DFT results

* Ba₂SnTiO₆ (space group Fm3̄m, #225), +1% biaxial strain in the (001) plane: PBE static dielectric constant 43.9
* ordered Sn₀.₂₅Si₀.₇₅O₂ (space group C2/m, #12), +1% biaxial strain in the (010) plane: PBEsol static dielectric constant 14.5
* CdBeSSe (space group Pmm2, #25): r2SCAN static dielectric constant 9.3
* defect chalcopyrite CdIn₂Te₄ (space group I4̄, #82): PBEsol (remark: doubtful) static dielectric constant 13.4
* Mg₃PAs (space group Pmm2, #25), +2% biaxial strain in the (001) plane: PBEsol (remark: doubtful) static dielectric constant 13.9
* rosiaite (PbSb₂O₆): r2SCAN static dielectric constant 16.1
* InGa₂N₃ (space group I4̄m2, #119): PBEsol (remark: doubtful) static dielectric constant 12.3
* ordered Mg₀.₅Zn₀.₅O (space group R3m, #160), +1.6% biaxial strain in the (0001) plane: PBE static dielectric constant 8.2
* ordered Mg₂Sn₀.₅Si₀.₅O₄ (space group P3m1, #156), +1.5% uniaxial strain along [0001]: PBEsol static dielectric constant 11.4
* ordered CsCl₀.₅Br₀.₅ (space group P4/mmm, #123), +1.5% biaxial strain in the (001) plane: PBEsol static dielectric constant 10.1
* wurtzite MgTe: r2SCAN static dielectric constant 7.3; vs experiment: static permittivity = 6.1 (β, wurtzite)
* PbSb2O6-type SrSb2O6 (space group P-31m), -1.2% biaxial strain in the (0001) plane: PBE static dielectric constant 9.3
* TiSiO₄ (space group Cmmm, #65), -2.25% uniaxial strain along [100], other dimensions held: PBE (remark: doubtful) static dielectric constant 55.2; vs experiment: Ti0.5Si0.5O2 (alloy): static permittivity = 23 (sol-gel film calcined at 600 C, 0.5 kHz to 13 MHz, approximate)
* TeSe₅ (space group P1, #1), -3% uniaxial strain along [001], other dimensions held: PBEsol (remark: doubtful) static dielectric constant 44.9
* ordered Zr₀.₅Hf₀.₅O₂ (space group Cmmm, #65): PBEsol static dielectric constant 30.3; vs experiment: Zr0.5Hf0.5O2 (orthorhombic Pca2_1 (ferroelectric), Pca21): static permittivity = 32 (film, 10 nm, 300 K, capacitance-electric field measurement)
* zinc blende AlP, -1.5% uniaxial strain along [001]: PBEsol static dielectric constant 10.5; vs experiment: unstrained AlP (F-43m): static permittivity = 9.8 (300 K)
* rock salt MgS, at 2.5 GPa: PBEsol+D3(BJ)-ATM static dielectric constant 12.4; vs experiment: MgS (rock salt, Fm-3m) at ambient pressure: static permittivity = 11
* ordered Ga₀.₂₅Al₀.₇₅N (space group P4̄3m, #215), -1% biaxial strain in the (001) plane: PBEsol static dielectric constant 8.8
* alpha-Al₂S₃: PBE static dielectric constant 8.6
* alpha-LiAlO₂, -1% uniaxial strain along [0001]: r2SCAN static dielectric constant 10.7
* CaSe (space group Fm3̄m, #225), on the lattice of CaS: PBE static dielectric constant 10.5; vs experiment: unstrained CaSe (Fm-3m): static permittivity = 7.8
* ordered Cd₀.₂Mg₀.₈S₀.₆Se₀.₄ (space group R3m, #160): PBEsol static dielectric constant 7.5
* GeSiO4 (space group Cmmm): PBEsol static dielectric constant 12.2
* Be2GaN2Cl (space group P-6m2): PBE (remark: doubtful) static dielectric constant 35.1
* InAlN2 (space group I-42d), +3.6% biaxial strain in the (001) plane, other dimensions held: PBEsol (remark: doubtful) static dielectric constant 12.3
* SrHgPBr (space group Pmm2), -1% uniaxial strain along [010]: PBE+D3(BJ) (remark: doubtful) static dielectric constant 13.0
* ordered In₀.₅Ga₀.₅S (space group P3̄m1, #164): PBE+D3(BJ) (remark: doubtful) static dielectric constant 9.5
* ZnSe, +2% biaxial strain in the (111) plane: PBE (remark: doubtful) static dielectric constant 11.4; vs experiment: unstrained ZnSe (F-43m): static permittivity = 9.2 (300 K)
* stishovite (SiO₂) (space group P4₂/mnm, #136), +2.4% shear strain between [001] and [100]: PBE static dielectric constant 11.6; vs experiment: unstrained SiO2 (amorphous, vitreous silica): static permittivity = 4
* rutile TiO₂ (space group P4₂/mnm, #136): LDA (remark: doubtful) static dielectric constant 179.1; vs experiment: static permittivity = 90 (rutile, microwave substrate)
* Al2PAs (space group P3m1): PBE static dielectric constant 11.0
* Sr₃PbF₈ (space group Pm3̄m, #221), on the lattice of Ca3PbF8: PBE static dielectric constant 7.6